| Formula | Symmetry | Case | Theory | Result | measured |
|---|---|---|---|---|---|
| tetragonal Mg2PbZnSe4 | I-42m | - | DFT-HSE06 | volume 28.4 A^3/atom | - |
| tetragonal Zr4Nb3 | I4/mmm | - | DFT-PBEsol | volume 19.8 A^3/atom | - |
| triclinic Ag4TiGeS6 | P1 | - | DFT-HSE06 | volume 22.8 A^3/atom | - |
| orthorhombic SrCuZn2In | Imm2 | - | DFT-PBEsol | formation energy from the elements -0.20 eV per atom | - |
| Al2Si2O7 | C2/m | - | DFT-HSE06 | volume 9.7 A^3/atom | - |
| tetragonal CaPt3P | P4mm | - | DFT-HSE06 | lowest zone-center optical phonon frequency (negative if imaginary) 80.18 cm^-1 | - |
| tetragonal ordered GaP0.2As0.8 | I-4m2 | -1.6% biaxial strain in the (001) plane | DFT-r2SCAN | strain-induced change in total energy 4.771 meV per atom; average in-plane normal stress (+ tensile, − compressive) -2.196 GPa | - |
| cubic ScAgZn2 | Fm-3m | - | DFT-HSE06 | formation energy from the elements -0.27 eV per atom | - |
| trigonal ordered Mg0.25Cd0.75S | P3m1 | +1.5% uniaxial strain along [0001] | DFT-HSE06 | volume 24.9 A^3/atom | - |
| trigonal MgHgZnSe3 | P3m1 | - | DFT-HSE06 | formation energy from the elements -0.84 eV per atom | - |
| trigonal GaAl2N3 | P3m1 | -1% uniaxial strain along [0001] | DFT-HSE06 | computed minimum direct energy gap 4.437 eV | GaAl2N3 (alloy, P63mc): band gap 4.87 eV (film, optical transmittance and reflectance) |
| Hg4SSe2Te | Pmm2 | - | DFT (LDA) | volume 28.7 A^3/atom | - |